{"formula": "CaCrB4", "sg": "Cmmm", "xc": "r2SCAN", "calculated Eg^dir [eV]": 0.17}
{"formula": "Al2TeS4", "sg": "C2/m", "xc": "r2SCAN, of the electrons alone, at long wavelengths", "Δn": 0.837, "refractive index n": 2.526}
{"formula": "Ba3Ti2GeO9", "sg": "Cm, monoclinic", "xc": "r2SCAN", "calculated Eg^dir [eV]": 2.87}
{"formula": "MgNH", "sg": "P4/nmm", "xc": "rev-vdW-DF2", "energy per unit area required to peel a layer from the bulk [meV Å⁻²]": 13.4}
{"formula": "sodium palladium hydride (NaPdH2)", "sg": "P4/mmm, tetragonal", "xc": "PET-OMAD, harmonic (on a structure that the potential relaxed and DFT didn't)", "lowest Γ-point optical phonon frequency from a machine-learned potential (negative if imaginary) [1/cm]": 173, "ML-potential frequency of the top Gamma-point phonon excluding the LO shift [1/cm]": 1409, "minimum phonon frequency over cell-doubling q-points with a machine-learned interatomic potential (negative values denote imaginary frequencies) [1/cm]": 17, "most negative phonon frequency (MLIP, 0 if no imaginary modes) [1/cm]": 0, "maximum phonon frequency (machine-learning potential) [1/cm]": 1560, "⟨ωph⟩ (ML potential) [1/cm]": 517}
{"formula": "Ba3Hf3GeS10", "sg": "P-1", "xc": "HSE06", "calculated energy band gap [eV]": 1.85}
{"formula": "LaIr2B2C", "sg": "I4/mmm, tetragonal", "xc": "PBEsol", "electron–phonon coupling constant times mean square phonon energy [meV²]": 548, "electron-phonon-coupling-weighted log-average phonon energy [meV]": 21.7}
{"formula": "scheelite-type KTcO4", "xc": "r2SCAN", "crystallographic density Dx [g/cm^3]": 3.31, "E_hull (compound itself excluded from the hull) [meV/atom]": -157, "cohesive energy (E_coh) [eV/atom]": 4.93}
{"formula": "zirconium titanium niobium arsenide (ZrTiNbAs)", "sg": "Cmcm, orthorhombic", "xc": "r2SCAN", "cell volume per atom [A^3/atom]": 18.0}
{"formula": "rubidium mercury selenide (Rb2HgSe2)", "sg": "Pbam, orthorhombic", "xc": "r2SCAN+rVV10", "crystallographic density Dx [g/cm^3]": 4.97, "E_hull (compound itself excluded from the hull) [meV/atom]": -34, "cohesive energy (E_coh) [eV/atom]": 2.57}
{"formula": "palladium platinum gallium arsenide (Pd4PtGaAs)", "sg": "P4/mmm, tetragonal", "xc": "r2SCAN", "crystallographic density Dx [g/cm^3]": 11.74, "E_hull (compound itself excluded from the hull) [meV/atom]": 2, "cohesive energy (E_coh) [eV/atom]": 4.46, "density of states at the Fermi level [per eV per atom]": 0.11}
{"formula": "potassium zirconium tungsten oxide (K2ZrWO6)", "sg": "Fm-3m, cubic", "xc": "r2SCAN", "remark": "without LO-TO splitting", "ω_max(Γ) [1/cm]": 912}
{"formula": "intermetallic MgCd", "sg": "Pmma, orthorhombic", "xc": "r2SCAN, for the best-conducting or the mean polarisation", "lowest plasmon energy ħω_p (highest-conductivity or averaged polarization) [eV]": 9.18}
{"formula": "chromium zinc carbide (Cr3Zn2C)", "sg": "P4132, cubic", "case": "no spin", "xc": "r2SCAN", "cell volume per atom [A^3/atom]": 10.9}
{"formula": "tantalum molybdenum selenide (TaMoSe4)", "sg": "R3m, rhombohedral", "xc": "r2SCAN+rVV10", "cell volume per atom [A^3/atom]": 21.4}
{"formula": "copper titanium oxide (CuTi3O3)", "sg": "Pm-3m, cubic", "xc": "r2SCAN", "remark": "the magnetic order is undecided", "maximum atomic magnetic moment μ_max [μB]": 0.23, "magnetisation μ0M [T]": 0.07, "magnitude of the spin polarization at the Fermi level [%]": 20, "ferromagnetic stabilization energy relative to the lowest competing magnetic order [meV per magnetic atom]": -1}
{"formula": "Nb2NF7", "sg": "Ima2", "xc": "r2SCAN+D4", "cell volume per atom [A^3/atom]": 14.7}
{"formula": "sodium silver oxide (NaAg3O2)", "sg": "Ibam, orthorhombic", "xc": "HSE06", "cell volume per atom [A^3/atom]": 16.3, "experimental value": "volume 16.00 Å³/atom (diffraction)"}
{"formula": "IrPS", "sg": "Pmn21, orthorhombic", "xc": "r2SCAN", "crystallographic density Dx [g/cm^3]": 9.04, "E_hull (compound itself excluded from the hull) [meV/atom]": 36, "cohesive energy (E_coh) [eV/atom]": 5.34, "experimental value": "IrPS (pyrite type): density 9.4 g/cm³ (298 K, X-ray density)"}
{"formula": "Sb2O2ICl", "sg": "Cm, monoclinic", "xc": "r2SCAN+rVV10", "formation energy from the elements [eV/atom]": -1.13}
{"formula": "technetium iron phosphide (Tc2FeP4)", "sg": "C2/m, monoclinic", "xc": "PBEsol", "maximum atomic magnetic moment μ_max [μB]": 0.57, "magnetisation μ0M [T]": 0.07, "magnitude of the spin polarization at the Fermi level [%]": 4, "ferromagnetic stabilization energy relative to the lowest competing magnetic order [meV per magnetic atom]": 4}
{"formula": "Lu2GeC", "sg": "P63/mmc, hexagonal", "xc": "r2SCAN+rVV10", "formation energy from the elements [eV/atom]": -0.69}
{"formula": "LiNbO3-type ZnGeO3", "xc": "HSE06", "calculated Eg^dir [eV]": 3.72, "crystallographic density Dx [g/cm^3]": 6.53}
{"formula": "ThAsTe", "sg": "P4/nmm, tetragonal", "xc": "r2SCAN+rVV10", "integrated solar absorptance A_sol of an optically flat surface [%]": 55, "plasmonic figure of merit −ε′/ε″ at 633 nm": 0.00, "spectral reflectance at 633 nm [%]": 32, "visible light transmittance of a film 200 nm thick [%]": 1, "variation of reflectance R with polarisation at 633 nm [points]": 12, "ωp,mid/ωp,max (principal values)": 1}